Measurements on InS (Pnnm) find a highest zone-centre phonon of 317.6 cm⁻¹ (single crystal, 300 K, Raman scattering).
Q: What does r2SCAN give for InS (space group No. 139) (remark: without LO-TO splitting)?
A: The highest Γ-point phonon frequency is 302 cm-1.

Q: What does r2SCANh give for olivine-type Ca2GeO4 (remark: without LO-TO splitting)?
A: The highest Γ-point phonon frequency is 767 cm-1.

Task: estimate the r2SCAN0 result for Sr2Ge3O8 (space group No. 14) (remark: without LO-TO splitting).
Answer: highest Γ-point phonon frequency 952 cm-1

Q: What does r2SCAN0 give for K2NiF4-type Ca2SiO4 (space group No. 139) (remark: without LO-TO splitting)?
A: The highest Γ-point phonon frequency is 769 cm-1.

Task: estimate the HSE06 result for rooseveltite (BiAsO4) (remark: without LO-TO splitting).
Answer: highest Γ-point phonon frequency 867 cm-1

Q: What does HSE06 give for Ag2S3 (space group Fdd2) (remark: without LO-TO splitting)?
A: The highest Γ-point phonon frequency is 487 cm-1.

Task: estimate the r2SCAN+rVV10 result for SbO(PO4) (space group No. 15) (remark: without LO-TO splitting).
Answer: highest Γ-point phonon frequency 1120 cm-1

Q: What does r2SCAN0 give for Dy3GaO6 (space group No. 36) (remark: without LO-TO splitting)?
A: The highest Γ-point phonon frequency is 705 cm-1.

Q: What does r2SCAN give for Li2TiN2 (space group P-3m1) (remark: without LO-TO splitting)?
A: The highest Γ-point phonon frequency is 699 cm-1.

Task: estimate the r2SCAN+U result for AlTi2O5 (space group No. 63) (remark: without LO-TO splitting).
Answer: highest Γ-point phonon frequency 810 cm-1

Task: estimate the r2SCAN+U result for Na2CoGeO4 (space group No. 31) (remark: without LO-TO splitting).
Answer: highest Γ-point phonon frequency 768 cm-1

Q: What does r2SCAN+rVV10 give for Ag2CdSiTe4 (space group I-42m) (remark: without LO-TO splitting)?
A: The highest Γ-point phonon frequency is 352 cm-1.

Experimentally, TeO2 (P41212) has a highest zone-centre phonon of 784 cm⁻¹ (alpha-TeO2 tetragonal, single crystal, polarized Raman).
Task: estimate the HSE06 result for α-TeO2 (space group No. 92) (remark: without LO-TO splitting).
Answer: highest Γ-point phonon frequency 814 cm-1

Q: What does r2SCAN give for AgZnGaS3 (space group No. 8) (remark: without LO-TO splitting)?
A: The highest Γ-point phonon frequency is 386 cm-1.

Task: estimate the r2SCAN result for CaY2O4 (space group No. 227) (remark: without LO-TO splitting).
Answer: highest Γ-point phonon frequency 560 cm-1

Task: estimate the r2SCAN+rVV10 result for Mg3TeO6 (space group No. 148) (remark: without LO-TO splitting).
Answer: highest Γ-point phonon frequency 792 cm-1

Task: estimate the r2SCANh result for Bi2O2(SO3) (space group No. 1) (remark: without LO-TO splitting).
Answer: highest Γ-point phonon frequency 1041 cm-1

Q: What does r2SCANh give for Ga2TeSe2 (space group No. 109) (remark: without LO-TO splitting)?
A: The highest Γ-point phonon frequency is 289 cm-1.

Q: What does r2SCANh give for SrGa2O4 (space group P21/c) (remark: without LO-TO splitting)?
A: The highest Γ-point phonon frequency is 787 cm-1.

Task: estimate the r2SCAN0 result for MgTi2O2(PO4)2 (space group No. 14) (remark: without LO-TO splitting).
Answer: highest Γ-point phonon frequency 1206 cm-1

Task: estimate the r2SCAN+rVV10 result for CaCdF4 (space group P4/mmm) (remark: without LO-TO splitting).
Answer: highest Γ-point phonon frequency 406 cm-1

Q: What does HSE06 give for Al2VO5 (space group No. 63) (remark: without LO-TO splitting)?
A: The highest Γ-point phonon frequency is 928 cm-1.

Q: What does r2SCAN give for YZr5O12 (space group No. 1) (remark: without LO-TO splitting)?
A: The highest Γ-point phonon frequency is 715 cm-1.

Q: What does r2SCAN+rVV10 give for BaAu2SnS4 (space group No. 20) (remark: without LO-TO splitting)?
A: The highest Γ-point phonon frequency is 352 cm-1.

Task: estimate the r2SCAN0 result for HfB2O5 (space group P21/c) (remark: without LO-TO splitting).
Answer: highest Γ-point phonon frequency 1197 cm-1

Q: What does r2SCAN give for CaYO2(O2) (space group Cm) (remark: without LO-TO splitting)?
A: The highest Γ-point phonon frequency is 1198 cm-1.

Q: What does r2SCANh give for Sm3AuO6 (space group No. 2) (remark: without LO-TO splitting)?
A: The highest Γ-point phonon frequency is 655 cm-1.

Task: estimate the r2SCAN0 result for Mg2CdO3 (space group No. 71) (remark: without LO-TO splitting).
Answer: highest Γ-point phonon frequency 548 cm-1

Task: estimate the r2SCAN result for CsGaS2-mC16 (remark: without LO-TO splitting).
Answer: highest Γ-point phonon frequency 389 cm-1

Task: estimate the r2SCAN result for LN-type ZnSnO3 (remark: without LO-TO splitting).
Answer: highest Γ-point phonon frequency 700 cm-1

Q: What does r2SCAN give for MgZnO2 (space group No. 156) (remark: without LO-TO splitting)?
A: The highest Γ-point phonon frequency is 541 cm-1.

Task: estimate the r2SCAN result for ZnGa2S4 (space group No. 111) (remark: without LO-TO splitting).
Answer: highest Γ-point phonon frequency 354 cm-1